Computed values

At the rVV10+SOC level, CePtSi in I4<sub>1</sub>md (pressure: 3 GPa) shows a volume per atom of 20.9 Å³/atom.
At the SG4 level, NiAu<sub>2</sub>Cu<sub>5</sub> in Pmmm shows a volume per atom of 12.8 Å³/atom.
At the DFT (r2SCAN) level, Pd2Ni in Pnma (spins alternating (010) planes) shows a volume per atom of 13.9 Å³/atom.
At the rVV10 level, 6R-tantalum diselenide in R3m (under biaxial strain of -1% in the (0001) plane) shows a volume per atom of 22.4 Å³/atom. In experiments on unstrained TaSe2 (P63/mmc), the volume is 21.58 Å³/atom (diffraction).
According to DFT-PBEsol, V<sub>2</sub>Pt<sub>6</sub>B in Fm-3m has a volume per atom of 14.2 Å³/atom.
At the WC level, Pt<sub>2</sub>PdTeSe<sub>5</sub> in Cm shows a volume per atom of 20.5 Å³/atom.
According to r2SCAN+D3(BJ), SeS (selenium monosulfide) in P1 (under biaxial strain of +2% in the (001) plane) (remark: doubtful: it relaxed to a cell whose proportions differ from the given one's by over 8%) has a volume per atom of 26.8 Å³/atom.
At the DFT (r2SCAN) level, LaCoZn6 in P4/mmm (remark: not the ground state) shows a volume per atom of 17.8 Å³/atom.
At the HSE06+D3 level, CO<sub>2</sub> (carbon dioxide) in R-3c (pressure: 3 GPa) shows a volume per atom of 12.3 Å³/atom. In the lab, CO2 (Pa-3) at ambient pressure shows a volume of 14.82 Å³/atom (150 K, diffraction).
At the r2SCAN+D4 level, C3F6 in P-1 shows a volume per atom of 12.3 Å³/atom.
According to DFT-PBEsol, PbSn2Se3 in Immm (+2.25% biaxial strain in the (001) plane) has a volume per atom of 27.8 Å³/atom.
According to SG4, CaLaInSn in Amm2 has a volume per atom of 30.6 Å³/atom.
According to PET-OMAD-S+D3(BJ) (machine-learned potential), LiI in P63/mmc has a volume per atom of 23.7 Å³/atom. Experimentally, LiI (Fm-3m) has a volume of 27.00 Å³/atom (diffraction).
At the DFT-PBEsol level, Li2CdSiSe3Te in Cm shows a volume per atom of 25.0 Å³/atom.
According to HSE06+D3, LaFCl<sub>2</sub> in R3m (pressure: 8 GPa) has a volume per atom of 19.9 Å³/atom.
According to MACE-MPA-0 (machine-learned potential), VTiTaGe<sub>3</sub> in Imm2 has a volume per atom of 16.8 Å³/atom.
According to hybrid DFT (HSE06), RbCdCl<sub>2</sub>Br in P4/mmm (uniaxial [001] strain of +1%) has a volume per atom of 30.7 Å³/atom.
According to HISS, YTe in P-6m2 has a volume per atom of 29.3 Å³/atom. As measured, YTe (Fm-3m) has a volume of 28.57 Å³/atom (diffraction).
According to SG4, NbWRuCo<sub>5</sub> in Pmm2 has a volume per atom of 11.9 Å³/atom.
At the DFT (r2SCAN) level, Au<sub>3</sub>SbO<sub>4</sub> in P-43n shows a volume per atom of 15.5 Å³/atom.
At the SevenNet-l3i5 (machine-learned potential) level, SnSbSe<sub>2</sub> in P2<sub>1</sub>/m shows a volume per atom of 28.9 Å³/atom.
At the DFT (r2SCAN) level, V<sub>4</sub>Mo<sub>3</sub>Ru in P4/mmm shows a volume per atom of 14.1 Å³/atom.
According to rMS-RPBEl, LuScTe<sub>2</sub> in P-3m1 (remark: doubtful: the cell isn't fully relaxed) has a volume per atom of 26.4 Å³/atom.
At the rev-vdW-DF2 level, Sc<sub>2</sub>Te<sub>2</sub>S in R-3m shows a volume per atom of 25.2 Å³/atom.
At the DFT-PBEsol level, PbAl<sub>2</sub>O<sub>4</sub> (lead aluminate) in P2<sub>1</sub>/m shows a volume per atom of 11.5 Å³/atom. In the lab, PbAl2O4 (P1) shows a volume of 14.14 Å³/atom (diffraction).
According to DFT (r2SCAN), Sr<sub>4</sub>Sc<sub>2</sub>C in I4<sub>1</sub>/amd has a volume per atom of 36.7 Å³/atom.
According to SevenNet-l3i5 (machine-learned potential), LiAlTi<sub>2</sub>O<sub>6</sub> in Pmm2 (remark: doubtful: it relaxed to a cell whose proportions differ from the given one's by over 8%) has a volume per atom of 14.0 Å³/atom.
According to hybrid DFT (HSE06), Ta<sub>2</sub>TiSi<sub>3</sub>C<sub>6</sub> in P3m1 (under biaxial strain of +3% in the (11-20) plane) has a volume per atom of 12.5 Å³/atom.
At the MACE-MPA-0 (machine-learned potential) level, Sc<sub>10</sub>FeRu in P-1 shows a volume per atom of 22.1 Å³/atom.
At the DFT (r2SCAN) level, Au<sub>5</sub>Ag<sub>4</sub>Bi in P3m1 shows a volume per atom of 21.1 Å³/atom.
According to DFT-PBEsol, Hf<sub>5</sub>ZrC<sub>2</sub> in C2 has a volume per atom of 17.7 Å³/atom.
At the DFT (r2SCAN) level, chalcopyrite ZnGeAs2 in I-42d shows a volume per atom of 22.6 Å³/atom. In experiments on ZnGeAs2 (I-42d), the volume is 22.40 Å³/atom (diffraction).